Simulation summary

compound; symmetry; system; observed; functional; remark; calculated direct band gap [eV]
In2Sb4Se4Te5; Cm; -; -; HSE06+D3(BJ); -; 0.646
KLiHgF6; P312; (11-20) facet, 8.1 Å thick layer; -; mBEEF; doubtful: the cells may differ in a second way, such as a distortion that only some of them made, so their differences needn't come from the stated change; 0.166
SrScAgTe3; P21/m; (001) facet, 9.5 Å thick layer; -; DFT-HSE06; -; 1.710
Sb3AsS6; P21/m; free-standing 2D crystal, number of layers: 2; -; rVV10; -; 0.603
strontium nitride hydride; R-3m; (11-20) facet, 13.2 Å thick layer; -; HISS; -; 1.801
Ba2OHI; C2/m; (100) facet, 18.2 Å thick layer; -; HISS; -; 4.380
Sc2S2BrI; Pmm2; sheet, 1 layer; -; rVV10; -; 1.797
SrTa2O6; P-31m; (10-11) surface, 10.4 Å film; bulk SrTa2O6 (orthorhombic, Pnma): band gap 4.4 eV; DFT-HSE06; -; 6.077
barium aluminum sulfide; I422; (100) facet, 7.7 Å thick layer; bulk BaAl2S4 (cubic, Pa-3): band gap 4.1 eV; DFT-HSE06; -; 4.484
In2GaP2Sb; I-4m2; (100) facet, 4.2 Å thick layer; -; r2SCAN+rVV10; -; 0.744
trimagnesium dinitride; R-3c; -; Mg3N2 (anti-bixbyite, Ia-3): band gap 2.8 eV; sX-LDA; -; 1.886
Cd4S3Se; Pmn21; -; -; HISS; -; 2.447
bismuth sulphide; R-3c; (0001) facet, 12.4 Å thick layer; Bi2S3 (Pnma): smallest direct gap 1.7 eV (electrodeposited film); DFT-HSE06; -; 2.047
CaZnAs; C2/m; (010) facet, 8.4 Å thick layer; -; DFT (LDA); -; 0.744
CaMg5Se6; C2/m; (010) facet, 17.6 Å thick layer; -; HISS+SOC; -; 2.256
sodium metagallate; I-42d; (110) facet, 3.7 Å thick layer; -; DFT-HSE06; -; 4.617
SnFBr; P21/m; sheet, 1 layer; -; DFT-HSE06; -; 3.871
Ba3MoO6; C2/m; (010) surface, 6.0 Å film; -; DFT-r2SCAN; -; 2.954
Y2Sc5N7; C2/m; (100) surface, 10.2 Å film; -; DFT-HSE06; -; 1.868
GeHfO3; R3m; (11-20) facet, 5.8 Å thick layer; -; sX-LDA; -; 4.318
bowieite (dirhodium trisulfide); -; -; band gap 0.8 eV (300 K, thermal activation); HISS; -; 1.592
Ag2CdSiS3Te; Cm; (010) facet, 11.8 Å thick layer; -; DFT-HSE06; -; 2.324
K2CdGeO4; I-4; (100) facet, 11.8 Å thick layer; -; r2SCAN+D3(BJ)-ATM; -; 2.650
CaZnP; C2/m; -; -; DFT-r2SCAN; -; 1.025
Ge2STe; P21/m; (110) facet, 13.1 Å thick layer; -; HSEsol+SOC; -; 1.178
CsPbAs; R3m; (010) surface, 10.9 Å film; -; DFT-HSE06; -; 1.052
SrPdF6; R-3m; (11-20) facet, 14.5 Å thick layer; -; DFT-r2SCAN; -; 2.269
MgNb2S4; Pnnm; -; -; DFT-HSE06; -; 1.468
Rb2SrSn2Se4; C2/m; (010) facet, 8.4 Å thick layer; -; HSE12s; -; 1.825
Hf2SnS6; P-31m; free-standing 2D crystal, number of layers: 3; -; HSE06+D3; -; 2.011
InAlN2; Pna21; (010) facet, 6.6 Å thick layer; Al0.5In0.5N (alloy, wurtzite, P63mc): optical gap 2.56 eV (film, sputtered on sapphire, degenerate n-type 10^20-10^21 cm-3, Burstein-Moss shifted); DFT-HSE06; -; 2.436
NaCuC2; P4/mmm; (110) surface, 7.9 Å film; -; DFT-HSE06; -; 2.589